Calculated properties

compound & symmetry & system & observed & method & remark & result \\
\hline
Hf₂ZrSe₃Te₃ & Cm, no. 8 & - & - & PBE+D3(BJ) & - & shortest center-to-vertex distance in the Hf coordination polyhedron 2.653 angstrom; maximum first-shell bond length around hafnium 2.886 angstrom \\
thortveitite-type indium pyrosilicate & - & - & - & PBE+D3 & - & theoretical E_g (direct) 2.705 eV \\
MgMnZnN₃ & Cc, no. 9 & ferromagnetic & - & GGA-PBE & - & ΔE_f -0.30 eV atom⁻¹ \\
NiV2O6 & P-1 & -1% uniaxial strain along [001] & - & GGA-PBEsol & - & largest atomic spin magnetic moment 1.375 μ_B; total energy per atom referenced to zero strain 0.495 meV per atom; σ (uniaxial, tension positive) -1.502 GPa \\
Sn₂Ge₂SeTe₃ & Cm, no. 8 & +1.5% [001] uniaxial strain & - & GLLB-SC & - & theoretical E_g (direct) 0.714 eV \\
BiPS3 & - & sheet & - & DFT-LDA & - & IP 6.13 eV \\
PbFe₂HfO₆ & R32, no. 155 & - & - & PET-OMat-S (machine-learned potential) & - & V/N 12.0 Å³ per atom \\
Zn₈S₇Se & Pm, no. 6 & uniaxial [010] strain of +3%, laterally clamped & - & Stillinger-Weber (force field) & - & total energy per atom referenced to zero strain 6.328 meV per atom; σ (uniaxial, tension positive) 3.436 GPa \\
Bi4O3S3 & P2/m & - & - & SCAN & doubtful: it includes the strain energy of another functional's geometry & ΔE_f -0.52 eV atom⁻¹ \\
Ge₈S₂Se₅Te & Pm, no. 6 & - & - & rev-vdW-DF2 & - & electron band mass 0.26 m_0 \\
beta-LiAsSe₂ & - & - & - & PET-MAD-S 1.6 (machine-learned potential) & - & ΔE_f -0.64 eV atom⁻¹ \\
ZrSiC₂ & P6₃mc, no. 186 & - & - & GGA-PBE & - & V/N 13.4 Å³ per atom \\
Mo₂S₃Se & P3̄m1, no. 164 & (0001)-plane biaxial strain: +2% & - & PBE+D3(BJ) & - & hole effective mass m_h* harmonically averaged over directions 0.719 m_0; total energy per atom referenced to zero strain 10.87 meV per atom; average in-plane stress (tensile positive) 4.935 GPa \\
AuPd₄In₃ & P6̄m2, no. 187 & - & - & GGA-PBEsol & - & lattice parameter a 2.977 angstrom; unit-cell parameter c 18.86 angstrom; D_calc 11.09 g cm⁻³; average distance from each atom to its closest neighbor 2.777 angstrom \\
SrPbTa₂O₆ & Fm3̄m, no. 225 & - & - & HSE & - & theoretical E_gap 0.00 eV \\
TaW2Mo2C5 & P-6m2 & - & - & GGA-PBE & - & DOS within ~0.4 eV of E_F 0.302 states/eV per atom \\
BAlSb₂ & P4̄m2, no. 115 & - & - & revPBE+D3(BJ) & - & G_H 46.12 GPa; E_Hill 114.6 GPa; stiffness matrix element C11 143.6 GPa; stiffness matrix element C12 22.21 GPa; stiffness matrix element C13 50.19 GPa; stiffness matrix element C33 137.9 GPa \\
NbTi₃O₈ & Pmm2, no. 25 & (010)-plane biaxial strain: -2.4% & - & r²SCAN & - & lattice parameter a 3.765 angstrom; unit-cell edge length b 6.243 angstrom; unit-cell parameter c 8.733 angstrom; D_calc 2.948 g cm⁻³; average distance from each atom to its closest neighbor 1.865 angstrom; shortest center-to-vertex distance in the Ti coordination polyhedron 1.797 angstrom \\
Mg₂TlAlCl₈ & Cmmm, no. 65 & - & - & HSE06@PBE & - & theoretical E_g (direct) 4.913 eV \\
4H-zinc monoselenide & - & - & ZnSe (cubic, F-43m): band gap = 2.8 eV & HSE06@PBE & - & theoretical E_g (direct) 2.132 eV \\
AgPdMn₂As₂ & P4̄m2, no. 115 & - & - & GGA-PBE & not the ground state & magnetic moment 1.39 μ_B/atom \\
MnFe & P4/mmm, no. 123 & (100)-plane biaxial strain: -4.5% & - & PET-OMat-S (machine-learned potential) & - & total energy per atom referenced to zero strain 46.20 meV per atom; average in-plane stress (tensile positive) -15.66 GPa \\
beta-trisilicon tetranitride & P6₃/m, no. 176 & +0.5% [0001] uniaxial strain & unstrained Si3N4 (P63/m): volume = 10.42 Å³/atom (diffraction) & non-SCC DFTB (tight binding) & - & V/N 10.5 Å³ per atom \\
InGaN₂ & P3m1, no. 156 & (112̄0)-plane biaxial strain: -1.5% & - & GGA-PBE & - & lattice parameter a 3.371 angstrom; unit-cell parameter c 5.478 angstrom; D_calc 6.462 g cm⁻³; average distance from each atom to its closest neighbor 2.001 angstrom; shortest center-to-vertex distance in the Ga coordination polyhedron 1.931 angstrom; maximum first-shell bond length around gallium 2.049 angstrom \\
GeReS₂Se₂ & P3m1, no. 156 & at the lattice parameters of SnReS₂Se₂ & - & rev-vdW-DF2 & - & theoretical E_gap 0.00 eV \\
Fe2Pt3Pd3 & P4mm & - & - & MACE-MPA-0 (machine-learned potential) & - & frequency of the lowest Γ-point optical mode (negative values denote imaginary frequencies) 89.58 cm-1 \\
HfWTi₂O₈ & C222, no. 21 & - & - & r²SCAN & - & magnetic moment 0.17 μ_B/atom \\
Sr₂HfTiO₆ & Amm2, no. 38 & (001)-plane biaxial strain: +1.5% & - & r²SCAN & - & electron band mass 2.05 m_0 \\
NaLiAu₂Te₂ & P3̄m1, no. 164 & - & - & PET-OMat-S (machine-learned potential) & - & V/N 26.2 Å³ per atom \\
MoSeTe & P6̄m2, no. 187 & (0001)-plane biaxial strain: -2% & - & rev-vdW-DF2 & - & lattice parameter a 3.347 angstrom; unit-cell parameter c 13.68 angstrom; D_calc 7.571 g cm⁻³; average distance from each atom to its closest neighbor 2.626 angstrom; shortest center-to-vertex distance in the Mo coordination polyhedron 2.550 angstrom; maximum first-shell bond length around molybdenum 2.703 angstrom \\
Cd₂SeTe & P3m1, no. 156 & - & - & GGA-PBEsol & - & theoretical E_gap 0.15 eV \\
GeSi₂N₄ & Imma, no. 74 & shear strain of +2.25% between the [010] and [001] directions & - & MACE-MPA-0 (machine-learned potential) & - & total energy per atom referenced to zero strain 4.506 meV per atom; shearing stress 7.108 GPa \\